LDA gives MgSnZn2O4 in P2/m a calculated E_gap of 0.4 eV.
HSE06 gives Ti2Ag3 in I4/mmm a net magnetization of 0.5 Bohr magnetons per atom.
PBEsol predicts that Au1 Co4 in I4/m (no spin) has a length of lattice vector a of 5.663 Å, a c-axis length of 3.530 Å, a mass per unit volume of 12.69 g/cm3 and a ⟨dNN⟩ of 2.396 Å.
PBEsol gives MgCd2Te3 in Cc (+1% uniaxial strain along [010], other dimensions held) an effective mass of electrons of 0.10 m_e.
rVV10 gives 9R-ZnS in R3m a direction-averaged hole mass mh (harmonic mean) of 0.418 m_e. As measured, ZnS (phase not stated) has a hole mass of 0.57 m_e (average weighted mass).
r2SCAN predicts that Al4 Co1 U1 in P-62m (remark: doubtful) has a volume per atom of 16 Å^3/atom. In the lab, Al4 Co1 U1 (P-62m) shows a volume of 16.61 Å³/atom (293 K, diffraction).
r2SCAN predicts that Fe3 Ga1 Pt4 in Pmmm has a formation enthalpy of -0.4 eV per atom.
r2SCAN gives Ac2 Ca1 O4 in I4/mmm a formation enthalpy of -3.3 eV per atom.